In the lab, LiAlSi2O6 (C2/c) shows a shear modulus of 72 GPa (spodumene, single crystal, 298 K, isotropic aggregate value) and a Poisson's ratio of 0.26 (spodumene, isotropic Voigt-Reuss-Hill average from single-crystal elastic constants). In the lab, LiAlSi2O6 (keatite type, P41212) shows a Young's modulus of 118 GPa (ceramic). We ran rev-vdW-DF2 on LiAlSi₂O₆ [C2/c] and found that its isotropic shear modulus is 79.0 GPa, its isotropic Young's modulus is 199 GPa, its isotropic Poisson's ratio is 0.260, its elastic constant C11 is 214 GPa, its elastic constant C12 is 91.3 GPa and its elastic constant C13 is 102 GPa.
In the lab, RbI (Fm-3m) shows a shear modulus of 4.9 GPa (polycrystal, 298 K), a C11 of 25.73 GPa (300 K) and a C12 of 3.82 GPa (cubic, single crystal, 300 K). We ran r2SCAN on rocksalt rubidium iodide and found that its isotropic shear modulus is 5.52 GPa, its elastic constant C11 is 27.5 GPa, its elastic constant C12 is 2.7 GPa, its elastic constant C13 is 2.7 GPa and its elastic constant C33 is 27.5 GPa.
Measurements on CdSe (F-43m) find a Young's modulus of 53 GPa (film, on GaSb (211)B substrate, nanoindentation). Measurements on CdSe (P63mc) find a shear modulus of 15.3 GPa and a Poisson's ratio of 0.38 (polycrystal, 295 K, from pulse-echo speeds of sound). When zincblende cadmium selenide is calculated with PBEsol, the isotropic shear modulus is 15.4 GPa, the isotropic Young's modulus is 42.1 GPa, the isotropic Poisson's ratio is 0.365, the elastic constant C11 is 63.8 GPa, the elastic constant C12 is 46.2 GPa and the elastic constant C13 is 46.2 GPa.
When Bi₂ZnB₂O₇ (bismuth zinc oxyborate) [Pba2] is calculated with r2SCAN, the isotropic shear modulus is 48.9 GPa, the isotropic Poisson's ratio is 0.295, the elastic constant C12 is 64.9 GPa, the elastic constant C13 is 72.3 GPa, the elastic constant C33 is 179 GPa and the elastic constant C44 is 58.6 GPa.
Measurements on FeS2 (Pa-3) find a shear modulus of 132.5 GPa (pyrite), a Young's modulus of 299.9 GPa (pyrite), a Poisson's ratio of 0.137 (pyrite), a C11 of 379 GPa (single crystal, ultrasonic) and a C12 of 31 GPa (single crystal, ultrasonic). When iron pyrite (FeS₂) is calculated with vdW-DF3-opt2, the isotropic shear modulus is 142 GPa, the isotropic Young's modulus is 332 GPa, the isotropic Poisson's ratio is 0.167, the elastic constant C11 is 420 GPa, the elastic constant C12 is 38.8 GPa and the elastic constant C13 is 38.8 GPa.
In experiments on TlCl (Pm-3m), the shear modulus is 9.2 GPa, the Young's modulus is 25 GPa, the Poisson's ratio is 0.324 (CsCl type, 298 K, Hill average from single-crystal constants, ultrasonic pulse), the C11 is 40.3 GPa (single crystal) and the C12 is 15.5 GPa (single crystal). We ran BLYP on B2 thallium chloride and found that its isotropic shear modulus is 4.32 GPa, its isotropic Young's modulus is 12.0 GPa, its isotropic Poisson's ratio is 0.389, its elastic constant C11 is 35.6 GPa, its elastic constant C12 is 9.3 GPa and its elastic constant C13 is 9.3 GPa.
Experimentally, ZrFe2 (Fd-3m) has a shear modulus of 75.6 GPa (C15 Laves, polycrystal, corrected for porosity, ultrasonic pulse-echo), a Young's modulus of 186 GPa (polycrystal, sound velocities) and a Poisson's ratio of 0.26 (polycrystal, derived from the sound-velocity E and G of Okada et al.). When C15 ZrFe2 [Fd-3m] is calculated with r2SCAN+D3, the isotropic shear modulus is 87.4 GPa, the isotropic Young's modulus is 217 GPa, the isotropic Poisson's ratio is 0.241, the elastic constant C11 is 238 GPa, the elastic constant C12 is 90.1 GPa and the elastic constant C13 is 90.1 GPa.
When PbBrF (lead fluorobromide) [P4/nmm] is calculated with rVV10, the isotropic shear modulus is 17.6 GPa, the isotropic Young's modulus is 47.1 GPa, the isotropic Poisson's ratio is 0.336, the elastic constant C11 is 77.7 GPa, the elastic constant C12 is 42.1 GPa and the elastic constant C13 is 39.8 GPa.
Measurements on Mg2Si (Fm-3m) find a shear modulus of 47.6 GPa (Voigt average from measured stiffnesses), a Young's modulus of 120 GPa (antifluorite), a Poisson's ratio of 0.18, a C11 of 121 GPa (single crystal, 298 K, adiabatic) and a C12 of 22 GPa (300 K). We ran r2SCAN0 on Mg2Si [Fm-3m] and found that its isotropic shear modulus is 53.4 GPa, its isotropic Young's modulus is 124 GPa, its isotropic Poisson's ratio is 0.157, its elastic constant C11 is 134 GPa, its elastic constant C12 is 23.4 GPa and its elastic constant C13 is 23.4 GPa.
Experiment gives MoC (hexagonal) a Poisson's ratio of 0.204. When γ'-MoC [P63/mmc] is calculated with vdW-DF2, the isotropic shear modulus is 102 GPa, the isotropic Young's modulus is 272 GPa, the isotropic Poisson's ratio is 0.338, the elastic constant C11 is 431 GPa, the elastic constant C12 is 134 GPa and the elastic constant C13 is 256 GPa.
In experiments on Ti (P63/mmc), the shear modulus is 44 GPa (alpha, hcp, commercially pure), the Young's modulus is 103 GPa (in compression), the Poisson's ratio is 0.34 (hcp), the C11 is 162.4 GPa (hcp, single crystal, 298 K), the C12 is 92 GPa (α, hexagonal close-packed, single crystal, 298 K, adiabatic) and the C13 is 68 GPa (hcp, single crystal, 73 K). When alpha-titanium [P6₃/mmc] is calculated with vdW-DF3-opt2, the isotropic shear modulus is 46.4 GPa, the isotropic Young's modulus is 123 GPa, the isotropic Poisson's ratio is 0.326, the elastic constant C11 is 182 GPa, the elastic constant C12 is 85.6 GPa and the elastic constant C13 is 82.3 GPa.
In experiments on Tc (P63/mmc), the shear modulus is 123 GPa (hcp, polycrystal, 298 K), the Young's modulus is 322 GPa (hcp, polycrystal, 298 K) and the Poisson's ratio is 0.31 (hcp). We ran revPBE+D3 on hexagonal close-packed technetium and found that its isotropic shear modulus is 157 GPa, its isotropic Young's modulus is 405 GPa, its isotropic Poisson's ratio is 0.293, its elastic constant C11 is 538 GPa, its elastic constant C12 is 246 GPa and its elastic constant C13 is 191 GPa.